First-principles data

Q: What does LDA give for an atomically thin sheet of CdNiCl$_4$ [C2/m] (2 layers)?
A: The largest local magnetic moment (spin contribution) is 1.381 μ_B.

Q: What does GGA-PBE give for diamond-cubic germanium [Fd-3m]?
A: The volume per atom is 23.9 Å3/atom.
Experimentally, it has a volume of 22.64 Å³/atom (298 K, diffraction).

Q: What does GGA-PBE give for the (11-20) surface of Zn3SeTe2 [P3m1] (4.3 Å film)?
A: The specific surface energy is 0.18 J/m².

Q: What does WC give for a Hf$_2$P$_2$S(10-11) slab [P-3m1] (9.3 Å film) (remark: doubtful: it includes the strain energy of another functional's geometry)?
A: The specific surface energy is 1.02 J/m².

Q: What does LDA give for a CoCuSi$_2$(010) slab [Pmc2$_1$] (5.8 Å film) (remark: doubtful: it includes the strain energy of another functional's geometry)?
A: The specific surface energy is 2.15 J/m².

Task: estimate the r2SCAN+rVV10 result for W$_2$Te$_3$S [Cm].
Answer: volume per atom 24.5 Å3/atom

Q: What does GGA-PBE give for a film with its surfaces parallel to the (0001) planes of tantalum digermanide (about 9 Å thick, with Al for the outermost Ge)?
A: The workfunction is 4.38 eV.

Task: estimate the MACE-MPA-0 (machine-learned potential) result for a PbSb2O6-type strontium metaantimonate(10-11) slab (7.0 Å film).
Answer: specific surface energy 0.89 J/m²

Q: What does LDA (VWN) give for a rock-salt indium monophosphide(001) slab (10.9 Å film)?
A: The near-Fermi-level density of states (DOS, window half-width ≈ 0.2 eV) is 0.472 states/eV per atom.

Q: What does GGA-PBEsol give for Ni substituting for Cu in CeCu2SiGe [I4mm] (25% Ni)?
A: The lattice parameter a is 4.050 angstrom, the unit-cell edge length c is 9.783 angstrom, the average distance from the dopant site to its 4 nearest neighbors is 2.342 angstrom and the volumetric strain based on volume per atom is -1.453 %.

Task: estimate the r²SCAN result for CdZnSe$_2$ [R3m].
Answer: volume per atom 25.7 Å3/atom

Task: estimate the GGA-PBEsol result for CsCl-type iron monoaluminide.
Answer: net magnetization 0.36 Bohr magnetons per atom

Task: estimate the optB88-vdW result for an atomically thin sheet of In$_3$GaSe$_4$ [Pm] (2 layers).
Answer: calculated band gap 0.83 eV

Q: What does GGA-PBEsol give for Cr$_3$S$_4$ [C2/m] (remark: not the ground state)?
A: The heat of formation is -0.70 eV/atom.
In the lab, it shows a formation enthalpy of -599.2 kJ/mol (brezinaite, 298.15 K).

Task: estimate the GGA-PBE result for the (110) surface of AgPS3 [C2/m] (17.0 Å film).
Answer: E$_{vac}$ − E$_{CBM}$ 4.28 eV

Q: What does GGA-PBEsol give for a gallium(III) antimonide(100) slab [I-4m2] (16.4 Å film)?
A: The specific surface energy is 0.48 J/m².

Q: What does PET-MAD-S 1.6 (machine-learned potential) give for a PbPd$_2$As$_2$(100) slab [P4/nmm] (4.4 Å film)?
A: The specific surface energy is 0.34 J/m².

Task: estimate the HSE06 result for a neutral Si vacancy in SiC7 [P-42m] (under +0.8% of biaxial strain in the (001) plane, 32-atom cell) (remark: doubtful).
Answer: calculated width of the largest electronic gap close to E$_F$ 0.790 eV

Q: What does BLYP give for the (001) surface of rock-salt ScC [Fm-3m] (18.5 Å film)?
A: The calculated band gap is 0.00 eV.
In the lab, bulk ScC (Fm-3m) shows a band gap of 0 eV (a metal, no gap).

Q: What does PBE0@PBE give for the (100) surface of PbCaO2 [Pmma] (4.9 Å film)?
A: The calculated band gap is 3.78 eV.

Task: estimate the HSE06@PBE result for a strontium dichloride(010) slab [Pnnm] (13.3 Å film).
Answer: E$_{vac}$ − E$_{CBM}$ 2.14 eV

Task: estimate the PET-OMat-S (machine-learned potential) result for KInTe$_2$ [I4/mcm].
Answer: volume per atom 36.4 Å3/atom
Measurements on it find a volume of 33.53 Å³/atom (diffraction).

Task: estimate the MACE-MPA-0+D3(BJ) (machine-learned potential) result for a V$_{B}^{0}$ center in cristobalite-like boron orthophosphate (48-atom cell, from the pure elements).
Answer: formation energy 10.87 eV

Task: estimate the AM05 result for an In$_4$GaPAs$_4$(100) slab [I-4m2] (6.3 Å film).
Answer: E$_{vac}$ − E$_{CBM}$ 4.41 eV